Simulation summary

| Crystal | Symmetry | Case | Method | Result | lab value |
|---|---|---|---|---|---|
| Nb2N | Pnnm, no. 58 | spin-orbit: if heavy | phonons alone in r2SCAN, at 300 K | phonon contribution to the electrical resistivity at 300 K 21.79 μΩ-cm; electron λ_mfp (300 K, r2SCAN, any SOC correction applied) 5.1 nm | Nb2N (phase not stated): resistivity 142 μΩ cm (293 K) |
| MgGaB6 | Cmce | - | hybrid DFT (HSE06) | theoretical energy gap 1.50 eV | - |
| SbAsSe3 | P2_1/c, no. 14 | wavelength: 430, thickness: 500, diameter: 20, bias: 1.2, gap: HSE06, bands: semilocal | HSE06, with r2SCAN's spin-orbit correction | theoretical photodiode E_g 1.67 eV | - |
| Nb2ON2F | Fmmm, no. 69 | - | DFT (r2SCAN) | ΔE_f -1.98 eV per atom | - |
| (012)-oriented GdAuTi2O6 surface | Pmc2_1, no. 26 | - | DFT (r2SCAN) | surface energy σ 1.00 J/m^2 | - |
| Ta3S2 | Aem2, no. 39 | - | r2SCAN+rVV10 | mean atomic volume 18.1 A^3/atom | volume 18.05 Å³/atom (diffraction) |
| Sr2RuC18H18Br6 | P-3, no. 147 | - | r2SCAN+rVV10 | mean atomic volume 12.1 A^3/atom | - |
| CaPbFeNbO6 | R3, no. 146 | - | r2SCAN+U, at 0 K, by one route | spontaneous polarization P_s 37.7 μC/cm² | - |
| AcZnAsO | R-3m | - | hybrid DFT (HSE06) | theoretical min. direct gap 1.43 eV; ρ_calc 7.60 g/cm³; formation energy ΔE_cp relative to the most competing phases 37 meV atom⁻¹ | - |
| CaNiAl4Ge2 | R-3m | (10-11) surface, no spin | DFT (r2SCAN) | surface energy σ 1.23 J/m^2 | - |
| ThRuAsO | P4/nmm, no. 129 | - | r2SCAN with the coupling to phonons | linear specific heat coefficient at the r2SCAN level 10.65 mJ/(mol K²) | - |
| Lu2Co3Ni | P4_332, no. 212 | - | DFT (r2SCAN) | ΔE_f -0.24 eV per atom | - |
| SiOS | I-43m | - | a learned potential, at 300 K with vibrations, on a structure that the potential relaxed and DFT didn't | mean atomic volume at T = 300 K from a machine-learned force field with lattice vibrations 24.03 A^3/atom | - |
| HfTiSi | Fmmm, no. 69 | - | DFT (r2SCAN) | magnetic moment 0.00 μB/atom | - |
| InGaAl2Sb4 | P-42m, no. 111 | - | a fit to the RPA's screening (on r2SCAN's bands) | inverse screening length 1.13 Å⁻¹ | - |
| ordered Hf0.5Ti0.5N | P6_3/mmc, no. 194 | - | DFT (r2SCAN) | mean atomic volume 10.5 A^3/atom | - |
| ThPtSi3 | I4mm, no. 107 | spin-orbit: if heavy | Eliashberg theory (on r2SCAN's linear response, with PBEsol's spin-orbit correction) | T_c (isotropic Migdal–Eliashberg) 2.8 K; r2SCAN superconducting critical temperature from the anisotropic Eliashberg equations with any spin–orbit coupling (SOC) correction applied 3.1 K; total EPC strength 0.62; logarithmic average phonon frequency ω_log in r2SCAN, including any spin-orbit correction 15.6 meV; r2SCAN electronic specific heat coefficient γ, including any spin-orbit correction 6.34 mJ/(mol K²); defect-free London length λ_L calculated with r2SCAN, including the spin-orbit correction if any 56 nm | - |
| Ca2Ti3N5 | R-3m | double counting: following, bands: r2scan, kelvin: 600, wavelength: 5000 | r2SCAN+DMFT at 600 K with no U on the anions, paramagnetic, from the conductivity under 0.5 eV | DMFT plasma frequency from the optical conductivity below 0.5 eV 2.72 eV | - |
| CaSm2Ni2 | R-3m, no. 166 | - | DFT (r2SCAN) | K_0 37 GPa | - |
| NbSiB | Cmcm, no. 63 | - | DFT (PBEsol) | ρ(300 K) 9.1 μΩ-cm | - |
| Sc4Ru3In | P4/mmm, no. 123 | - | DFT (r2SCAN) | ρ_calc 6.96 g/cm³; formation energy ΔE_cp relative to the most competing phases -3 meV atom⁻¹; cohesive energy 5.30 eV per atom; electronic DOS g(E_F) 0.50 per eV per atom | - |
| HgIn2Te4 | P-42c, no. 112 | temperature: 600, bands: hse06, carriers: holes, doping: 19 | phonons at Γ and the response to a field (r2SCAN+rVV10) | low-frequency dielectric constant used as input to AMSET 14.4; effective polar optical phonon energy ħω_po 13 meV | - |
| Li2Zr3N4 | R-3m, no. 166 | - | DFT (r2SCAN) | ρ_calc 5.88 g/cm³; formation energy ΔE_cp relative to the most competing phases 177 meV atom⁻¹; cohesive energy 5.80 eV per atom; electronic DOS g(E_F) 0.15 per eV per atom | - |
| CsCuPTe2Se | P2_1/c, no. 14 | - | DFT (r2SCAN) | G 9 GPa; E 24 GPa | - |